Computed values

HfSe10Ti4 [P-3m1], ε_biax = +1.5% in the (0001) plane, all other strains zero by PBE+D3(BJ) => ⟨d_NN⟩ 2.580 Å, minimum first-shell coordination distance d_min of Hf 2.643 Å, longest center-to-vertex distance in the Hf coordination polyhedron 2.643 Å
InGa3Te2Se2 [P3m1], +2% uniaxial strain along [0001] by HSE06@PBE => calculated E_g 0.52 eV
rutile O2V by WC => net magnetic moment μ 0.33 μB per atom
Ca2F3N3Ru2 [Fmm2], lattice fixed to that of Sr2Ru2N3F3 by DFT (PBE) => DOS within ~0.2 eV of E_F 0.186 states/eV per atom
GeHfO8Si2 [P2], lattice fixed to that of HfSnSi2O8 by LAK => electron band mass 0.48 m0
2H-AuAlO2 [P63/mmc] by DFT (PBE) => calculated E_g 0.68 eV
Bi3AlO6 [Cm] by DFT (PBE) => ΔE_f -1.52 eV atom⁻¹
AlGaN2 [P3m1], lattice fixed to that of InAlN2 by DFT (PBEsol) => Voigt–Reuss–Hill shear modulus 97.51 GPa, VRH-averaged elastic modulus E 213.6 GPa, stiffness matrix element C11 237.0 GPa, stiffness matrix element C12 30.86 GPa, stiffness matrix element C13 9.09 GPa
LuNaNi6O8 [P1] by PBE+U => lattice parameter a 5.485 Å, length of lattice vector b 5.563 Å, c lattice constant 5.602 Å
orthorhombic FeSe2, uniaxial strain ε = +2.4% along [010] by DFT (PBE) (remark: doubtful) => lattice parameter a 4.787 Å, length of lattice vector b 5.914 Å, c lattice constant 3.588 Å, density ρ 6.990 g/cm^3, ⟨d_NN⟩ 2.380 Å, minimum first-shell coordination distance d_min of Fe 2.380 Å; vs experimental value: FeSe2 (Pnnm): a = 4.783, b = 5.777, c = 3.579 Å (50 K, diffraction, on the paper's own axes); unstrained FeSe2 (Pnnm): density = 7.134 g/cm³ (300 K)
rutile GeO2 [P4_2/mnm], (001)-plane biaxial strain: +1% by PBE+D3(BJ)-ATM => lowest optical phonon frequency at Γ (imaginary shown as negative) 149.7 cm⁻¹, direction-averaged optical dielectric constant 4.562, directionally averaged long-wavelength refractive index 2.136; vs experimental value: unstrained GeO2 (P42/mnm): electronic permittivity = 4.4 (along c); unstrained GeO2 (crystalline, 6-coordinated Ge, P42/mnm): refractive index = 2.016 (at 589 nm, mean over crystal directions if anisotropic)
TiSi3O8 [C2/m] by GLLB-SC => calculated minimum direct energy gap 3.876 eV
Au7Cu3 [C2] by DFT (PBE) => ΔE_f 0.01 eV atom⁻¹
8H-CSi by PET-MAD-S 1.6+D3(BJ) (machine-learned potential) => atomic volume 10.2 Å^3/atom; vs experimental value: volume = 10.34 Å³/atom (8-layer polytype, diffraction)
Ba2O6SnTi [Fm-3m] by vdW-DF-C09 => ΔE_f -3.00 eV atom⁻¹
Sn2SiGe3 [P3m1], -1% biaxial strain in the (0001) plane by DFT-LDA => DOS within ~0.2 eV of E_F 0.034 states/eV per atom, E_strained − E_unstrained 2.398 meV per atom, mean biaxial stress (tension positive) -1.541 GPa
Cu2HfSe4Zn [I-42m], at a pressure of 4 GPa by r2SCAN meta-GGA => atomic volume 21.7 Å^3/atom
LuO6ScY2 [P-6m2] by SevenNet-l3i5 (machine-learned potential) => stiffness matrix element C44 73.05 GPa, polycrystalline Poisson's ratio ν (Hill average) 0.308, polycrystalline longitudinal sound velocity 6.369 km/s, polycrystalline transverse sound velocity 3.355 km/s, Debye characteristic temperature from elastic data 459.6 K
GeI3K [R3m] by PET-OMat-S (machine-learned potential) => atomic volume 46.2 Å^3/atom
HfSe2Te2V, two-dimensional crystal by DFT-LDA => DOS within ~0.2 eV of E_F 0.598 states/eV per atom, spin polarization ratio near the Fermi energy 69.41 %, highest spin moment of any atom 1.271 Bohr magnetons
Fe3GeZr2 [P6_3/mmc], nonmagnetic calculation by DFT (PBE) => relative energy vs. the run started from ferromagnetic order 244.7 meV per Fe atom
AlNiRhRu [F-43m] by r2SCAN meta-GGA => calculated E_g 0.00 eV
CoIrRu [Imm2], uniaxial strain ε = -2.4% along [001] by DFT (PBE) => atomic volume 12.8 Å^3/atom
O7Ru2Sr3 [I4/mmm] by DFT (PBEsol) => lattice parameter a 3.902 Å, c lattice constant 20.30 Å, density ρ 6.200 g/cm^3, ⟨d_NN⟩ 2.107 Å, minimum first-shell coordination distance d_min of Ru 1.951 Å, longest center-to-vertex distance in the Ru coordination polyhedron 1.995 Å; vs experimental value: a = 3.88, c = 20.68 Å